Calculated properties

VLiCl3 [P-31m]
functional: r²SCAN+U
energy of formation: -1.76 eV/atom

Y4Li2As2Te3 [Imm2]
functional: GGA-PBE
energy of formation: -1.32 eV/atom

VCa4O5 [R-3m]
functional: r²SCAN
largest atomic moment: 2.12 μB
magnetisation: 0.00 T
lead of parallel spins over the best other order: -246 meV per magnetic atom

MoO3H3 [P-1]
functional: r²SCAN+rVV10
energy of formation: -1.31 eV/atom

Cd3Cu2P10 [R3m]
functional: GGA-PBE
volume: 19.8 Å³/atom

IrTa [Pm-3m]
functional: GGA-PBE
energy of formation: -0.28 eV/atom

CrMnMg2Te4 [I-42m]
functional: GGA-PBE
density: 4.23 g/cm³
energy above competing phases: 147 meV/atom
cohesive energy: 2.96 eV/atom
states at Fermi level: 0.57 per eV per atom

NaFe2As2 [I4/mmm]
functional: GGA-PBE
net moment: 0.00 μB/atom

ordered Cs0.5Na0.5Te [I4/mcm]
functional: r²SCAN+rVV10
volume: 41.3 Å³/atom

potassium tetrafluoroargentate(III) (KAgF4) [I4/mcm]
functional: r²SCAN
volume: 16.4 Å³/atom
lab value: volume 16.46 Å³/atom (diffraction)

lutetium arsenate (LuAsO4) [I41/amd]
functional: r²SCANh
computed band gap: 5.80 eV

WCd2MgO6 [R3]
functional: r²SCANh
computed band gap: 4.14 eV

Li2BaSiSe4 [Ama2]
functional: HSEsol
volume: 25.1 Å³/atom

Na2MnTeO6 [P-31c]
functional: r²SCAN+U
density: 4.53 g/cm³
energy above competing phases: -67 meV/atom

ScSi2O6H [P-1]
functional: r²SCAN+rVV10
net moment: 0.00 μB/atom

silica (SiO2) [Ama2]
functional: r²SCAN0
energy of formation: -3.10 eV/atom
lab value: SiO2 (alpha quartz, P3121): formation enthalpy -910.94 kJ/mol